Computed values

PET-OMat-S (machine-learned potential) predicts that TaNbP₂ in P4/mmm has a C44 of 42.26 GPa, a polycrystalline Poisson's ratio ν (Hill average) of 0.318, a polycrystalline longitudinal elastic wave velocity vl of 5.663 km/s, a shear sound speed (polycrystalline) of 2.926 km/s and a Debye temperature ΘD from the average sound velocity of 384.4 K. PBEsol gives Li₂SbNbO₆ in P4/mmm (remark: doubtful) a directionally averaged hole effective mass (harmonic mean) of 1.596 m₀. PBE+D3(BJ) predicts that trigonal antimony triiodide (remark: without LO-TO splitting) has a maximum zone-center phonon frequency (no LO-TO splitting) of 165 1/cm. In the lab, SbI3 (R-3) shows a highest zone-centre phonon of 177 cm⁻¹ (powder, Au mode, dispersed in Nujol, infrared absorption). LDA gives Ga₄PN₃ in P-43m (pressure: 10 GPa) a min. optical phonon freq. at Γ (imag. as negative) of 149.9 1/cm. WC gives Pb2BiVO6 in Amm2 an electron effective mass of 0.73 m₀. rev-vdW-DF2 predicts that LaYRh₆Ga₄ in P6/mmm (remark: without LO-TO splitting) has a maximum zone-center phonon frequency (no LO-TO splitting) of 313 1/cm. PBEsol predicts that copper pyroarsenate (Cu₂As₂O₇) in C2/m has a mean distance between the copper site and the 6 closest atoms of 2.185 Å. LDA predicts that a 2D form of Sb₂Se₂Te (+3% equibiaxial in-plane strain) has an electron affinity (EA) of 5.2 eV. r2SCAN gives B₅N₂P₃ in Imm2 an electron effective mass of 0.33 m₀. GW (G0W0@LDA) predicts that titanium oxyfluoride (TiOF₂) in P4/mmm has a calculated electronic band gap of 4.2 eV. Measurements on TiOF2 (cubic, Pm-3m) find a band gap of 2.97 eV (powder, UV-Vis diffuse reflectance). MACE-MPA-0 (machine-learned potential) predicts that M'-type yttrium tantalate (Pc starting geometry) has a mean atomic volume of 13 Å3/atom. Experiment gives YTaO4 (P2/c) a volume of 12.25 Å³/atom (diffraction). r2SCAN gives tetragonal perovskite barium titanate an electron effective mass of 0.68 m₀. Experiment gives it an electron mass of 6.5 m_e (n-type). r²SCAN+rVV10 predicts that H₂NiO₂ in P-3m1 (pressure: 2 GPa) has a lattice parameter along the a axis of 3.099 Å, a c-axis lattice parameter of 4.353 Å, a mass per unit volume of 4.251 g cm⁻³, a mean nearest-neighbour (NN) spacing of 1.185 Å, a distance from nickel to the closest atom in its first coordination shell of 2.053 Å and a maximum distance from Ni to its first-shell neighbors of 2.053 Å. Experimentally, H2NiO2 (P-3m1) at ambient pressure has a = 3.117, c = 4.595 Å. Experimentally, H2NiO2 (β, P-3m1) at ambient pressure has a density of 3850 kg/m³, or 3.85 g/cm³. PBE0@PBE predicts that ZnSe in P3m1 (on the lattice of ZnS) has a calculated electronic band gap of 3.8 eV. As measured, unstrained ZnSe (cubic, F-43m) has a band gap of 2.6 eV. optB86b-vdW predicts that MoGeNi in I4mm has a formation enthalpy of 0.0 eV per atom. PBE gives LiBaBi in P-62m (+1% uniaxial strain along [0001]) a calculated electronic band gap of 0.5 eV. PET-OMat-S (machine-learned potential) gives Pd₃Ag₂Cu₇ in P-4m2 a Hill shear modulus of 44.82 GPa, a Young's modulus (Voigt–Reuss–Hill average) of 121.3 GPa, a C11 of 166.5 GPa, a C12 of 127.6 GPa, a C13 of 117.7 GPa and a C33 of 176.7 GPa. r²SCAN+rVV10 predicts that V2GaN in P63/mmc has a DOS near EF (about ±0.2 eV) of 0.733 states/eV per atom. PBE predicts that Pb₃SiO in Pm-3m (remark: doubtful) has a DOS near EF (about ±0.2 eV) of 0.236 states/eV per atom. optB88-vdW gives Hf₂ZrTiSe₈ in P-3m1 (under biaxial strain of +2.4% in the (0001) plane) a strain energy of 11.39 meV per atom and a direction-averaged in-plane stress σip (positive for tension) of 2.872 GPa. PBE0@PBE gives monoclinic HfO2 in P21/c (+5.4% shear strain between [001] and [010]) a calculated electronic band gap of 6.6 eV. As measured, unstrained HfO2 (monoclinic, P21/c) has a band gap of 6.0 eV (approximate). rigid-ion Morse (force field) gives ZrTi₃O₈ in Cm (under biaxial strain of +0.8% in the (100) plane) a mean atomic volume of 13 Å3/atom. LDA gives In5GaNAs5 in Cm (-0.75% uniaxial strain along [001]) a calculated electronic band gap of 0.0 eV. PBE gives Cu₂OSe in P-4m2 (under biaxial strain of +1.6% in the (001) plane, other dimensions fixed) a calculated electronic band gap of 0.0 eV. revTPSS gives In3GaO6 in R3 (+2% biaxial strain in the (0001) plane) a calculated smallest valence-to-conduction band gap at the same k-point of 1.113 eV. PET-OMat-S (machine-learned potential) gives Ru₄Ir₃ in R-3m a min. optical phonon freq. at Γ (imag. as negative) of 63.99 1/cm. MACE-MPA-0 (machine-learned potential) gives Ba3Ti2SnO9 in Cmmm a formation enthalpy of -2.9 eV per atom. GW (G0W0@PBE) gives MgZnO₂ in P3m1 a calculated electronic band gap of 3.4 eV. In experiments on MgZnO2 (alloy, P63mc), the band gap is 4.5 eV (film). PBE gives TaNbNi₆ in P4/mmm a net spin moment of 0.2 μB/atom. PET-OMAD-S (machine-learned potential) predicts that Pt₃Cd₃Zn₂ in Pmm2 has a formation enthalpy of -0.2 eV per atom. LDA predicts that Ag₄ClI₃ in P3m1 has an electron effective mass of 0.20 m₀. LDA predicts that W₂Mo₂Ge₃Si₅ in Pm (remark: doubtful: it includes the strain energy of another functional's geometry) has a formation enthalpy of -0.3 eV per atom.